DFT results

## Ca2GeSiZn2 in C2/m
optB88-vdW results
density of states within about 0.4 eV of the Fermi level: 0.269 states/eV per atom

## Pb6SiO8 in F-43m
SCAN results
calculated band gap: 2.39 eV

## Au3Pd in Fmmm
r2SCAN+SOC results
density of states within about 0.4 eV of the Fermi level: 0.316 states/eV per atom

## LaO6SrTi2 in I-42m
r2SCAN results
density of states within about 0.2 eV of the Fermi level: 0.285 states/eV per atom

## TiGeAs in P4/nmm
MACE-MPA-0 (machine-learned potential) results
lowest optical phonon at the zone centre (negative if imaginary): 115.0 cm⁻¹

## Al3As2Sb in P3m1, +1% biaxial strain in the (0001) plane
HSE06 results
calculated band gap: 1.39 eV

## Au4Ca2GaIn2Zn in C222
MACE-MPA-0 (machine-learned potential) results
formation energy: -0.50 eV per atom

## Au2Cu in I4/mcm
SCAN results
remark: doubtful: it includes the strain energy of another functional's geometry
formation energy: 0.02 eV per atom

## GaSb, +2.25% shear strain between [110] and [001]
PBE0 results
calculated smallest direct gap: 1.272 eV
observed: unstrained GaSb (zinc blende, F-43m): band gap = 0.81 eV (0 K, temperature-dependent photoluminescence)

## Hf2N3Ru in I4/mmm
r2SCAN results
formation energy: -1.23 eV per atom

## Ga3HfPt3Zr2 in Amm2
r2SCAN results
remark: without LO-TO splitting
highest zone-center phonon: 218 cm⁻¹

## AgC4K3N4 in R3c
PBEsol results
remark: without LO-TO splitting
highest zone-center phonon: 2106 cm⁻¹